Simulation summary

B20 CoSi was studied in r2SCAN+D3, where its shear modulus (isotropic average) equals 139 GPa, its isotropic Young's modulus equals 354 GPa, its ν_iso equals 0.270, its C11 equals 440 GPa, its C12 equals 165 GPa and its C13 equals 165 GPa. Experiment gives CoSi (P213) a C11 of 354.3 GPa (single crystal, 6.5 K, sound velocities) and a C12 of 133.2 GPa (single crystal, 6.5 K, sound velocities).
Within optB88-vdW, Mo2S3 [P21/m] is found to have a net magnetization of 0.00 μB/atom.
Within r2SCAN+D4, GdC2 [I4/mmm, tetragonal] is found to have an E_form of -0.32 eV/atom. In the lab, GdC2 (I4/mmm) shows a formation enthalpy of -25 kcal/mol (298 K).
Sr2YbNbO6 [P21/c] was studied in RPBE, where its net magnetization equals 0.10 μB/atom.
Ag3Ba4Ge20 [Pm-3n, cubic] was studied in r2SCAN, where its E_form equals -0.30 eV/atom.
L12 Rh3Hf was studied in BEEF-vdW, where its E_form equals -0.74 eV/atom.
Within r2SCAN+D3, orthorhombic perovskite GaNdO3 (remark: 4f levels left out) is found to have a calculated Eg^dir of 4.78 eV. As measured, it has a smallest direct gap of 6.29 eV (generalized ellipsometry).
braunite (Mn7SiO12) was studied in PBE+U, where its shear modulus (isotropic average) equals 47.1 GPa, its isotropic Young's modulus equals 128 GPa, its ν_iso equals 0.360, its C11 equals 237 GPa, its C12 equals 103 GPa and its C13 equals 108 GPa.
rutile CrO2 [P42/mnm] was studied in PBE0, where its volume equals 9.3 Å3/atom. When it is measured, the volume is 9.50 Å³/atom (diffraction).
perovskite ScSmO3 was studied in B3LYP, where its static relative permittivity equals 24.9. As measured, ScSmO3 (Pnma) has a static permittivity of 24 (capacitance at room temperature).
karrooite (Ti2MgO5) was studied in PBE, where its volume equals 11.6 Å3/atom. Experimentally, Ti2MgO5 (Cmcm) has a volume of 11.37 Å³/atom (diffraction).
Within r2SCAN+D3, CaWO4 [I41/a] is found to have a static relative permittivity of 10.4. When it is measured, the static permittivity is 10 (ceramic, microwave frequency).